Simulation summary

| Crystal | Space group | experiment | Method | Remark | Result |
|---|---|---|---|---|---|
| K2CrAs2 | Cmcm | - | r²SCAN | - | largest atom-resolved magnetic moment 3.31 Bohr magnetons; saturation magnetic polarisation J$_s$ 0.00 T; energy by which FM order is favored over the best competing order -173.5 meV per magnetic atom |
| RuTlBrF$_5$ | P2$_1$/m, #11 | - | r2SCAN+rVV10 | - | largest atom-resolved magnetic moment 1.42 Bohr magnetons; saturation magnetic polarisation J$_s$ 0.00 T; energy by which FM order is favored over the best competing order -67 meV per magnetic atom |
| SnFeS$_3$ | Cc, #9 | - | r²SCAN | - | largest atom-resolved magnetic moment 3.37 Bohr magnetons; saturation magnetic polarisation J$_s$ 0.00 T; energy by which FM order is favored over the best competing order -123 meV per magnetic atom |
| BeUSi | P6$_3$/mmc, #194 | - | r²SCAN | - | largest atom-resolved magnetic moment 2.19 Bohr magnetons; saturation magnetic polarisation J$_s$ 0.00 T; absolute spin polarisation at the Fermi level 0.0 % |
| Mn3SbO6 | P1 | - | r2SCAN+rVV10 | the magnetic order is undecided | largest atom-resolved magnetic moment 4.05 Bohr magnetons; saturation magnetic polarisation J$_s$ 0.00 T; energy by which FM order is favored over the best competing order -48 meV per magnetic atom |
| MgVO3 | P-1 | - | GGA-PBE | - | largest atom-resolved magnetic moment 0.74 Bohr magnetons; saturation magnetic polarisation J$_s$ 0.23 T; absolute spin polarisation at the Fermi level 100 %; energy by which FM order is favored over the best competing order 3 meV per magnetic atom |
| Ni3Mo2O8(TeO3) | C2/m | - | r2SCAN+U | - | largest atom-resolved magnetic moment 1.70 Bohr magnetons; saturation magnetic polarisation J$_s$ 0.00 T; energy by which FM order is favored over the best competing order -2 meV per magnetic atom |
| ZrMn6Ge6 | P6/mmm | ordered moment 2.06 μB (for Mn, 300 K, neutron powder diffraction) | r²SCAN | - | largest atom-resolved magnetic moment 2.44 Bohr magnetons; saturation magnetic polarisation J$_s$ 0.00 T; absolute spin polarisation at the Fermi level 0.0 %; energy by which FM order is favored over the best competing order -11 meV per magnetic atom |
| NiK$_3$O$_2$ | I4/mmm, #139 | - | r²SCAN | - | largest atom-resolved magnetic moment 0.80 Bohr magnetons; saturation magnetic polarisation J$_s$ 0.00 T; energy by which FM order is favored over the best competing order -1 meV per magnetic atom |
| FeCsSe$_2$ | Immm, #71 | - | GGA-PBE | - | largest atom-resolved magnetic moment 2.88 Bohr magnetons; saturation magnetic polarisation J$_s$ 0.00 T; energy by which FM order is favored over the best competing order -372 meV per magnetic atom |
| Mn$_3$NaCs$_2$F$_{12}$ | R$\bar{3}$, #148 | - | GGA-PBE | - | largest atom-resolved magnetic moment 3.18 Bohr magnetons; saturation magnetic polarisation J$_s$ 0.45 T; energy by which FM order is favored over the best competing order 0.0 meV per magnetic atom |
| Ce$_3$Te | Pm$\bar{3}$m, #221 | - | GGA-PBE | - | largest atom-resolved magnetic moment 0.77 Bohr magnetons; saturation magnetic polarisation J$_s$ 0.29 T; absolute spin polarisation at the Fermi level 24 %; energy by which FM order is favored over the best competing order 19 meV per magnetic atom |
| CuBiF$_6$ | R$\bar{3}$m, #166 | - | r²SCAN | - | largest atom-resolved magnetic moment 1.19 Bohr magnetons; saturation magnetic polarisation J$_s$ 0.00 T; energy by which FM order is favored over the best competing order -32 meV per magnetic atom |
| Fe$_4$TaLu | F$\bar{4}$3m, #216 | - | r²SCAN | - | largest atom-resolved magnetic moment 2.48 Bohr magnetons; saturation magnetic polarisation J$_s$ 1.00 T; absolute spin polarisation at the Fermi level 0.0 % |
| V$_2$Ni$_3$O$_8$ | Cmce, #64 | ordered moment 2.4 μB (single crystal, for Ni, 0.1 K, single-crystal neutron diffraction) | r2SCAN+U | the magnetic order is undecided | largest atom-resolved magnetic moment 1.68 Bohr magnetons; saturation magnetic polarisation J$_s$ 0.17 T; energy by which FM order is favored over the best competing order 0.0 meV per magnetic atom |
| Pr3MnBi5 | P63/mcm | - | r²SCAN | 4f moments left out | largest atom-resolved magnetic moment 4.19 Bohr magnetons; saturation magnetic polarisation J$_s$ 0.17 T; absolute spin polarisation at the Fermi level 31 %; energy by which FM order is favored over the best competing order 40 meV per magnetic atom |
| NbCoTe$_2$ | Cmce, #64 | - | r²SCAN | - | largest atom-resolved magnetic moment 1.26 Bohr magnetons; saturation magnetic polarisation J$_s$ 0.00 T; absolute spin polarisation at the Fermi level 0.0 %; energy by which FM order is favored over the best competing order -13 meV per magnetic atom |
| MnRbN | P4/nmm, #129 | - | r2SCAN+rVV10 | - | largest atom-resolved magnetic moment 3.16 Bohr magnetons; saturation magnetic polarisation J$_s$ 0.00 T; absolute spin polarisation at the Fermi level 0.0 %; energy by which FM order is favored over the best competing order -312 meV per magnetic atom |
| TiCrNaO$_4$ | P2/m, #10 | - | DFT-LDA | - | largest atom-resolved magnetic moment 2.12 Bohr magnetons; saturation magnetic polarisation J$_s$ 0.00 T; energy by which FM order is favored over the best competing order -49 meV per magnetic atom |
| Ti$_3$O$_5$ | C2/m, #12 | - | r²SCAN | the magnetic order is undecided | largest atom-resolved magnetic moment 0.10 Bohr magnetons; absolute spin polarisation at the Fermi level 24 % |
| Ga$_8$Pt$_3$U$_3$ | Immm, #71 | - | GGA-PBEsol | - | largest atom-resolved magnetic moment 2.33 Bohr magnetons; saturation magnetic polarisation J$_s$ 0.35 T; absolute spin polarisation at the Fermi level 77 %; energy by which FM order is favored over the best competing order 15 meV per magnetic atom |
| K2Li3Mn3O8 | C2 | - | r2SCAN+U | - | largest atom-resolved magnetic moment 3.12 Bohr magnetons; saturation magnetic polarisation J$_s$ 0.10 T; energy by which FM order is favored over the best competing order -14 meV per magnetic atom |
| Co$_2$TeO$_3$Cl$_2$ | P2$_1$/m, #11 | - | r2SCAN+U+rVV10 | - | largest atom-resolved magnetic moment 2.58 Bohr magnetons; saturation magnetic polarisation J$_s$ 0.00 T |
| W$_2$Cr$_2$N$_5$ | I4/mmm, #139 | - | r²SCAN | - | largest atom-resolved magnetic moment 2.34 Bohr magnetons; saturation magnetic polarisation J$_s$ 0.00 T; absolute spin polarisation at the Fermi level 0.0 %; energy by which FM order is favored over the best competing order -186.1 meV per magnetic atom |